## CaSn<sub>2</sub>Sb<sub>2</sub> [Cmcm], (021)-oriented surface
r²SCAN+rVV10 results
work function φ: 4.48 eV

## Heusler Ni<sub>2</sub>HfAl
r²SCAN results
heat of formation: -0.65 eV atom⁻¹
measured: formation enthalpy -232.8 kJ/mol, or -0.6032 eV/atom (high-temperature direct synthesis calorimetry)

## Sr<sub>2</sub>FePdO<sub>6</sub> [R-3]
r²SCAN+U results
r2SCAN+U BTE phonon MFP at 50% thermal conductivity accumulation at 300 K: 1.7 nm
relative weight of four-phonon processes in the scattering of heat-conducting phonons at 300 K (r2SCAN+U Boltzmann transport): 22.0 %

## A15 V<sub>3</sub>Ge, wavelength: 633, thickness: 10
GGA-PBEsol results
smallest principal plasma frequency ħω_p: 3.47 eV
intermediate-to-maximum principal plasma frequency ratio: 1
reflectance at 633 nm: 62 %
localized surface plasmon resonance quality factor −ε<sub>1</sub>/ε<sub>2</sub> at 633 nm: 0.06
lightness index L*: 82
a* (+ red, − green): 1

## Cd3SeS2 [Fdd2], temperature: 300, mass of: Se, mass: 127.6
Boltzmann equation in r²SCAN+rVV10, with Se's mass set to 127.6 results
four-phonon contribution to the total scattering rate of heat-carrying phonons at 300 K with one element's mass modified (BTE, r2SCAN): 22.4 %
mean free path above which phonons carry half of the heat at 300 K (Boltzmann transport equation, r²SCAN, altered mass for one element): 101.5 nm
r2SCAN phonon thermal conductivity in the a direction at 300 K from Boltzmann transport theory with one element's mass artificially altered: 3.13 W/m·K
κ<sub>l</sub>,b (300 K, BTE, r2SCAN, mass substitution on one element): 3.02 W/m·K
r²SCAN Boltzmann transport lattice thermal conductivity κ<sub>lat</sub> along c at 300 K with an artificial mass for one element: 3.31 W/m·K

## CaNiGe<sub>2</sub> [Cmcm]
anisotropic Eliashberg theory in r²SCAN results
r2SCAN superconducting critical temperature from the anisotropic Eliashberg equations with any spin–orbit coupling (SOC) correction applied: 0.6 K

## CdSiAsP [I2<sub>1</sub>2<sub>1</sub>2<sub>1</sub>], (011)-oriented surface
r²SCAN results
surface energy γ: 0.77 J/m2

## In<sub>2</sub>(CN<sub>2</sub>)<sub>3</sub> [R-3c]
the Bethe-Salpeter equation for an X-ray absorption spectrum (on r²SCAN's bands) results
BSE absorption cross-section at the first N K-edge peak: 2.21 Mb

## NbPt<sub>6</sub>Ga [Fm-3m]
r²SCAN results
shear modulus of elasticity: 97 GPa
Young's modulus E: 259 GPa

## NaTa<sub>3</sub>O<sub>8</sub> [P2<sub>1</sub>/c], (014)-oriented surface
r²SCAN results
surface energy γ: 1.13 J/m2

## NbVGeC [P63mc], spin-orbit: if heavy
phonons alone in r²SCAN, at 300 K results
ρ<sub>ph</sub>(300 K) from r2SCAN with any SOC correction: 30.37 micro-ohm cm
electron λ<sub>mfp</sub> (300 K, r2SCAN, any SOC correction applied): 5.1 nm

## Ba<sub>3</sub>CaPd [Cm]
LDA results
B<sub>0</sub>: 15 GPa

## RbSn<sub>3</sub> [P6<sub>3</sub>/mmc]
r²SCAN results
B<sub>0</sub>: 14 GPa

## BaSrCaP<sub>2</sub> [Cmc2<sub>1</sub>]
r²SCAN+rVV10 results
net magnetization: 0.00 μB per atom

## Al<sub>3</sub>Ge [Pm-3m]
r²SCAN results
ρ(300 K) for 8 nm × 8 nm wire (r2SCAN, SOC-corrected where applicable): 13.4 micro-ohm cm
r2SCAN Drude scattering time τ of electrons at 300 K, including any SOC correction: 4.9 fs
electron-phonon resistivity at 77 K in the Ziman approximation: 1.13 micro-ohm cm
Drude plasma frequency from r2SCAN, SOC-corrected where applicable: 12.53 eV
temperature coefficient of the phonon-limited resistivity at 300 K (r2SCAN, with any spin-orbit correction): 0.357 % per K
resistivity along the most resistive direction divided by that along the least resistive (r²SCAN, any spin-orbit correction included): 1.00

## mu-Ta<sub>6</sub>Fe<sub>7</sub>
r²SCAN+rVV10 results
largest site-resolved magnetic moment: 2.56 μB
μ_0M_s: 0.00 T
absolute DOS spin polarization at E<sub>F</sub>: 0.00 %
energy of the lowest non-ferromagnetic order relative to the ferromagnetic state: -15 meV per magnetic atom